Computed values

We ran PBEsol on the (110) surface of Mg4AgIn5 [P4/mmm] (9.1 Å film) and found that its surface energy is 0.69 J/m2.
We ran PET-MAD-S 1.6 (machine-learned potential) on Pb3SSeTe [C2/m] and found that its volume is 30.4 Å³/atom.
When the (0 0 1) face of strontium bismuth arsenide SrBiAs [Cmcm] (thickness t = 4.3 Å) is calculated with HSE06, the calculated band gap is 0.00 eV.
We ran r2SCAN on Mg3Be3NiO8 [C2/m] (remark: doubtful: the cell and its end members may not have kept one structure) and found that its energy of mixing from Mg6NiO8 and Be6NiO8 in the Fm-3m structure is 110.6 meV/atom.
We ran AM05 on a lanthanum-on-barium substitution (12-fold site) in barium scandium oxide Ba₄Sc₃O₁₀ [I4/mmm] (site fraction 1/8) and found that its density of states within about 0.4 eV of the Fermi level is 0.902 states/eV per atom.
When the lithium lutetium sulfide LiLuS₂ [R3̄m] is calculated with HSE06, the calculated widest gap near the Fermi level is 2.982 eV and the calculated gap between filled and empty levels is 2.982 eV.
We ran r2SCAN on substitutional platinum in hcp iron [P6₃/mmc] (site fraction 1/36) and found that its substitution energy is -18.12 eV.
When Bi2Se3 [Cm] is calculated with rVV10, the volume is 30.4 Å³/atom. Experiment gives Bi2Se3 (R-3m) a volume of 28.38 Å³/atom (diffraction).
We ran HISS on the (100) surface of RbLi2F3 [I4/mmm] (9.6 Å film) and found that its ionization potential is 9.15 eV.
When Sn₇SiGe₈ [P1] is calculated with HSE06, the calculated gap between filled and empty levels is 0.083 eV.
We ran PBEsol on a lutetium-on-ytterbium substitution in ytterbium arsenide Yb₄As₃ [I4̄3d] (site fraction 1/16) and found that its density of states within about 0.4 eV of the Fermi level is 0.530 states/eV per atom.
We ran HSE06+D3(BJ) on Nb₂V₂S₅Te₃ [Pm] and found that its magnetic moment is 0.33 μB/atom.
When the (110) surface of K2NiF6 [Fm-3m] (8.6 Å film) is calculated with HISS (remark: doubtful: it includes the strain energy of another functional's geometry), the surface energy is 0.19 J/m2.
We ran PBEsol+DMFT on the (0 1 0) face of vanadium aluminum oxide VAlO₃ [P2₁/m] (thickness t = 12.2 Å) (remark: not the ground state) and found that its largest lasting moment of a d shell in the paramagnet is 1.973 μB and its largest instantaneous moment of a d shell is 2.158 μB.
When Ga₂ScAl₃N₄P₂ [Cm] is calculated with v2-sregTM, the calculated band gap is 0.17 eV.
We ran PBEsol on tungsten digermanide (WGe₂) [I4/mmm] and found that its density of states within about 0.2 eV of the Fermi level is 0.283 states/eV per atom and its mean Fermi velocity is 4.630 10⁵ m/s.
We ran r2SCAN+SOC on the (1 0 0) face of Ti₆RhCu intermetallic [I4/mmm] (thickness t = 10.6 Å) and found that its density of states within about 0.2 eV of the Fermi level is 1.141 states/eV per atom.
We ran LDA on the (0 1 0) face of rubidium calcium zinc selenide Rb₂CaZn₂Se₄ [C2/m] (thickness t = 4.1 Å) and found that its electron affinity is 2.53 eV.
When the (100) surface of LaIr2GaGe [P4/nmm] (8.4 Å film) is calculated with r2SCAN, the work function is 3.83 eV.
When the tetragonal Sr₂CoOsO₆(1 0 0) surface (thickness t = 5.5 Å) is calculated with r2SCAN+rVV10, the ionization potential is 4.01 eV.
We ran HSE06 on HfTa₄Ir₅ intermetallic [P4/mmm] and found that its calculated band gap is 0.00 eV.
We ran rVV10 on PtSSe [R3̄m] (remark: doubtful: the gap is so narrow that the bands may be crossed or inverted) and found that its calculated smallest direct gap is 0.599 eV.
When an antimony-on-tellurium substitution in tellurium tetraiodide (TeI₄) [P1̄] (site fraction 1/6) is calculated with BEEF-vdW (remark: doubtful: it includes the strain energy of another functional's geometry), the substitution energy is -0.24 eV.
We ran HSE06+D3(BJ) on neutral antisite indium on the tellurium sublattice in InGa₃TeSe₃ [P3m1] (cell size N_atoms = 32) (remark: doubtful: the moment doesn't fit the electron count, so bands are partly filled on this k-mesh) and found that its calculated gap between filled and empty levels is 0.000 eV, its net spin moment of the cell is 1.5 μB and its largest spin moment on one atom is 0.299 μB.
We ran SOGGA on a zirconium-on-titanium substitution in TiWNiCu intermetallic [P4mm] (25% Zr substitution) (remark: doubtful) and found that its net spin moment of the cell is 0.681 μB and its largest spin moment on one atom is 0.227 μB.
We ran r2SCAN+rVV10 on a nickel-on-ruthenium substitution in TaRuCu₂ intermetallic [I4/mmm] (site fraction 1/9) and found that its density of states within about 0.4 eV of the Fermi level is 0.360 states/eV per atom.
When Ir₂ZnGa intermetallic [Cmmm] is calculated with PBEsol, the bulk modulus is 244 GPa.
We ran PBEsol on a manganese-on-iron substitution in Ru₂FeAl intermetallic [R3̄m] (site fraction 1/8) and found that its density of states within about 0.4 eV of the Fermi level is 0.681 states/eV per atom, its spin polarisation near the Fermi level is -0.33 %, its net spin moment of the cell is 0.778 μB and its largest spin moment on one atom is 2.734 μB.
When Ge substituting for Ga in Nb2GaC MAX phase [P63/mmc] (1 in 8) is calculated with r2SCAN, the substitution energy is 0.13 eV.
When the (112̄0) face of Ru₃Ni intermetallic [P6̄m2] (thickness t = 4.0 Å) is calculated with HSE06, the density of states within about 0.2 eV of the Fermi level is 0.712 states/eV per atom.
We ran LDA on N substituting for O in SrRuOsO6 [P312] (16.7% N) (remark: doubtful: the moment doesn't fit the electron count, so bands are partly filled on this k-mesh) and found that its net spin moment of the cell is 0.802 μB and its largest spin moment on one atom is 0.609 μB.
When the (001) surface of Ti5O2 [C2/c] (10.7 Å film) is calculated with LDA, the work function is 3.02 eV.